DFT results

Formula, Space group, System, Method, Remark, Result, measured
CsCdBiBr6, P-31c, -, DD-RSH-CAM, -, calculated smallest direct gap 5.752 eV, -
C3H9Br2IS, "C2/c, #15", at 4 GPa, HSE06, -, calculated smallest direct gap 3.396 eV, -
C22H12S4, P-1, -, DD-RSH-CAM, -, calculated smallest direct gap 3.175 eV, -
Na2CsAs, "R-3m, #166", -, M05-2X, -, calculated smallest direct gap 2.405 eV, -
GaAlS3, Cmc21, -2.25% biaxial strain in the (010) plane, rev-vdW-DF2, -, calculated smallest direct gap 2.724 eV, -
C9H9ClN2O2, "P-1, #2", biaxially strained by +1.6% in the (001) plane, OFR2, -, calculated smallest direct gap 2.543 eV, -
B2ClBr5, "Pm, #6", at 4 GPa, r2SCAN+D3(BJ), -, calculated smallest direct gap 3.852 eV, -
Tl3AsS3, "R3m, #160", biaxially strained by -1.6% in the (0001) plane, GW (G₀W₀@PBE), -, calculated smallest direct gap 1.283 eV, -
AgAuCl6, "P312, #149", at 0.5 GPa, ωB97X, doubtful, calculated smallest direct gap 5.622 eV, -
AlGa3Se2S2, "P3m1, #156", [1-100] axis strained uniaxially by +2.4%, HSE06+D3, -, "calculated smallest direct gap 2.336 eV; hole mass (harmonic mean over directions) 0.526 m_e; energy relative to the unstrained cell 3.941 meV/atom; uniaxial stress, positive in tension 2.301 GPa", -
C4H4TlI3N2, "P-1, #2", at 4 GPa, mBJ, -, calculated smallest direct gap 1.913 eV, -
Zn4CdS2Se3, "R3m, #160", "+2.4% biaxial strain parallel to (0001), zero out-of-plane strain", optPBE-vdW, -, calculated smallest direct gap 1.072 eV, -
SnSe, -, "two-dimensional crystal, in-plane εxx = εyy = +6%", PBE0@PBE, -, calculated smallest direct gap 2.171 eV, -
RuPbO3, "P21/m, #11", -, SCAN+rVV10, -, calculated smallest direct gap 0.511 eV, -
Na3Ag3As2, R-3m, on the lattice of Na3Ag3Sb2, Hartree-Fock, -, calculated smallest direct gap 6.103 eV, -
Cs2AuBi, Cmcm, -, r2SCAN+D3(BJ), -, calculated smallest direct gap 1.265 eV, -
H8N2ClF, "F-43m, #216", -, DSH, -, calculated smallest direct gap 9.476 eV, -
MoMgO4, "C2/c, #15", -, rVV10, -, calculated smallest direct gap 2.747 eV, "MoMgO4 (C2/m): optical gap 4.97 eV (the energy at which the edge's Urbach tails converge, from 100 to 500 K, by optical absorption, on a single crystal)"
NiNa2O3, "C2/m, #12", -, HSE06, -, calculated smallest direct gap 2.623 eV, -
InRb2Br4Cl, "I4mm, #107", -, PBEsol, -, calculated smallest direct gap 2.582 eV, -
Ca3Sr3SeTeS4, "C2, #5", -, BEEF-vdW, -, calculated smallest direct gap 2.575 eV, -
Bi2SO5, "P1, #1", -, LC-ωPBE, -, calculated smallest direct gap 8.778 eV, -
C14H14I2N2OZn, P-1, -, r2SCAN+D3(BJ), -, calculated smallest direct gap 2.115 eV, -
GaBN2, "P3m1, #156", -, LDA, -, calculated smallest direct gap 3.392 eV, -
Cs2Cd2AsBi, "P4mm, #99", -, HSE06, doubtful, calculated smallest direct gap 0.417 eV, -
C6FI2N3O6, "C2, #5", at 0.5 GPa, HSE06+D3, -, calculated smallest direct gap 3.084 eV, -
HfIn2MgO6, "R-3, #148", -, HSE06, -, calculated smallest direct gap 4.325 eV; hole mass (harmonic mean over directions) 1.583 m_e, -
Ge2SSe, "R3m, #160", -, HSE06, -, calculated smallest direct gap 1.696 eV, "Ge2SSe (alloy, Pnma): smallest direct gap 1.38 eV (polarised absorption and photoreflectance)"
Al2Pb2O5, "Immm, #71", -, GW (G₀W₀@HSE06), -, calculated smallest direct gap 4.010 eV, -
C6HF5O, "Cc, #9", -, HSE06+D3(BJ), -, calculated smallest direct gap 4.351 eV, -
ZnNa2F4, "I4/mmm, #139", -, HSE06, -, calculated smallest direct gap 7.379 eV; hole mass (harmonic mean over directions) 1.173 m_e, -
LiSbO2, "P4/nmm, #129", -, DD-PBE0, -, calculated smallest direct gap 1.406 eV, -